Computed values

At the WC level, the (110) face of Pd8ZnIn2 (C2/m) (d_slab = 3.9 Å) shows an average DOS within approximately ±0.2 eV of the Fermi level of 0.559 states/eV per atom.
At the LDA level, the (100) face of V3B2 (P4/mbm) (d_slab = 8.5 Å) (remark: doubtful: it includes the strain energy of another functional's geometry) shows a surface energy per unit area of 4.49 J m-2.
At the PBEsol level, Sr4Mg2In6Al7Cd (C2) (close pair) (remark: doubtful) shows an energy of the pair relative to the two isolated defects of 0.063 eV.
At the rev-vdW-DF2 level, Ge2Bi3SbTe8 (Cm) shows an average distance d_avg from Sb to the 6 nearest atoms of 3.113 Å and an average distance d_avg from Bi to the 6 nearest atoms of 3.158 Å.
According to PBEsol, W2C3 (Imm2) has a volume per atom of 10.6 Å³/atom.
According to rMGGAC, a neutral v_Pd center in La2PdSi3 (P6/mmm) (supercell size: 24 atoms) has an average DOS within approximately ±0.4 eV of the Fermi level of 0.425 states/eV per atom.
At the HSE06 level, a neutral Se vacancy (next to 1 Mn and 3 Sb) in MnSb4Se7 (C2/m) (36-atom cell) (remark: not the ground state) shows a computed width of the largest electronic gap close to EF of 1.056 eV, a computed highest occupied to lowest unoccupied eigenvalue gap of 1.056 eV, a net magnetic moment of the simulation cell (spin only) of 15 Bohr magnetons and a maximum spin magnetic moment on a single atom of 4.516 Bohr magnetons.
At the HSE06 level, ZnHg5Te6 (P31m) shows a computed band-gap energy of 0.26 eV.
According to LDA, a film with its surfaces parallel to the (100) planes of Au4Ag5In (approximately 7 Å thick, indexed in the ordered unit cell, with Pt on the outermost Ag sites) (remark: doubtful) has an average DOS within approximately ±0.2 eV of the Fermi level of 0.281 states/eV per atom.
At the r2SCAN level, NbO (Pm-3m) shows an average DOS within approximately ±0.4 eV of the Fermi level of 0.361 states/eV per atom.
At the HSE06 level, the (110) face of Ga2GeTe (I-42d) (d_slab = 8.4 Å) shows a surface energy per unit area of 0.55 J m-2.
According to r2SCAN, bixbyite In2O3 has an enthalpy of formation of -1.85 eV atom⁻¹. Experiment gives it a formation enthalpy of -926 kJ/mol, or -1.92 eV/atom (C-M2O3 type, 298 K).
According to r2SCAN+rVV10, Mg6PtGa2 (P-62m) has an average DOS within approximately ±0.4 eV of the Fermi level of 0.330 states/eV per atom.
At the DD-RSH-CAM level, Sb substituting for Zr in K2Li2ZrTe4 (C2) (1 in 4) (remark: doubtful) shows a computed width of the largest electronic gap close to EF of 1.302 eV.
At the HISS level, Nb2W2CN3 (P3m1) shows an average DOS within approximately ±0.4 eV of the Fermi level of 0.208 states/eV per atom.
According to PBEsol+SOC, a Mo_Pb center in rock-salt PbTe (on 1 of 16 sublattice sites) (remark: doubtful: the moment doesn't fit the electron count, so bands are partly filled on this k-mesh) has a net magnetic moment of the simulation cell (spin only) of 2.988 Bohr magnetons, a maximum spin magnetic moment on a single atom of 2.424 Bohr magnetons and a maximum magnitude of the site-projected orbital moment of 0.017 Bohr magnetons.
According to rVV10, the (001) face of Si (C2/m) (H-terminated 12.5 Å slab) has a CBM depth below vacuum of 3.84 eV.
At the r2SCAN level, the (10-10) face of Pb2CdTe3 (P-3m1) (d_slab = 11.6 Å) shows an ionization potential (IP) of 4.93 eV.
According to PBEsol, a neutral Ta_W center in Ta3W2 (I4/mmm) (supercell size: 25 atoms) has an average DOS within approximately ±0.4 eV of the Fermi level of 0.926 states/eV per atom.
According to MACE-MPA-0 (machine-learned potential), BaBiBO4 (C2/m) has a lowest Γ-point phonon frequency excluding acoustic modes (imaginary reported as negative) of 33.04 1/cm.
At the TM level, a W_Ti center in ilmenite NiTiO3 (on 1 of 8 sublattice sites) (remark: not the ground state; doubtful) shows a computed width of the largest electronic gap close to EF of 1.080 eV and a computed highest occupied to lowest unoccupied eigenvalue gap of 0.000 eV.
At the r2SCAN level, a Ga_Cu center in Pd6AuCu2Sn3 (Pmmm) (12.5% Ga doping) shows an average DOS within approximately ±0.4 eV of the Fermi level of 0.433 states/eV per atom.
According to GW (G0W0 from r2SCAN), CuAgB2C8N8 (F-43m) has a strong-absorption edge at α = 10 × 10⁴ cm⁻¹ of 5.159 eV, a reflectance R at λ = 589 nm of 6.202 %, a n at 589 nm of 1.663, an extinction coefficient at 589 nm of 0.000, a n at 193 nm of 1.837 and an extinction coefficient at 193 nm of 0.626.
At the r2SCAN+rVV10 level, a sheet of CoPtSe4 (P2/m) (1 layer) shows an enthalpy of formation of -0.23 eV atom⁻¹.
At the HSE06 level, the (100) face of Cu2SiS3 (Cmc21) (d_slab = 10.8 Å) shows a computed smallest direct gap of 3.072 eV. As measured, bulk Cu2SiS3 (Cc) has a band gap of 2.56 eV (powder).
At the r2SCAN level, the (111) face of IrRh3 (Pm-3m) (d_slab = 10.9 Å) shows a WF of 5.24 eV.
At the r2SCAN level, a neutral Sc_Ir center in Sc2IrCo3 (R-3m) (supercell size: 24 atoms) shows a mean radial displacement of the defect's first coordination shell (positive outward) of 0.022 Å and a maximum change in position of a host atom of 0.088 Å.
At the HSE06+D3 level, TeSe3O8 (Pm) shows an average distance d_avg from Te to the 3 nearest atoms of 1.903 Å.
At the HSE06 level, a Si_Ga center (6-fold site) in SrNiGa3 (I4mm) (16.7% Si doping) shows an average DOS within approximately ±0.4 eV of the Fermi level of 0.362 states/eV per atom.
According to HISS+SOC, the (100) face of Ta4CoSi (I422) (d_slab = 12.2 Å) has a computed band-gap energy of 0.00 eV.
According to PBEsol, a Hf_Ti center in MgTi2Nb (P4/mmm) (on 1 of 16 sublattice sites) has an average DOS within approximately ±0.4 eV of the Fermi level of 1.255 states/eV per atom.
At the r2SCANh level, wurtzite AlN (P63mc) shows a computed width of the largest electronic gap close to EF of 5.670 eV and a computed highest occupied to lowest unoccupied eigenvalue gap of 5.670 eV. Experimentally, AlN (P63mc) has a band gap of 6.02 eV (298 K, direct).